formula & space group & case & method & atomic volume [A^3/atom] & measured \\
\hline
Ni$_3$PtGe$_4$ & Pm, No. 6 & (100)-plane biaxial strain: -0.5% & PET-OMat-S (machine-learned potential) & 14.5 & - \\
Ga5Al3As8 & P3m1 & P3m1 order with 38% unlike pairs & GFN1-xTB (tight binding) & 23.1 & - \\
Sc2TaVO8 & I-4 & +3% biaxial strain in the (001) plane & PBEsol & 11.0 & - \\
β-MnO2 & P42/mnm & +1.5% uniaxial strain along [110] & PBEsol & 9.1 & unstrained MnO2 (P42/mnm): volume = 9.30 Å³/atom (diffraction) \\
SnZn$_8$SiGe$_2$ & I4/mmm, No. 139 & - & r²SCAN & 18.2 & - \\
Sn3Si3P8 & P-6 & at 1.5 GPa & PBEsol & 24.0 & - \\
zinc-blende GaN & F-43m, No. 216 & +0.8% [001] uniaxial strain & PET-OMAD-S (machine-learned potential) & 11.4 & unstrained GaN (P63mc): volume = 11.52 Å³/atom (diffraction) \\
GaAl$_4$InN$_6$ & P3m1, No. 156 & - & LDA & 11.1 & - \\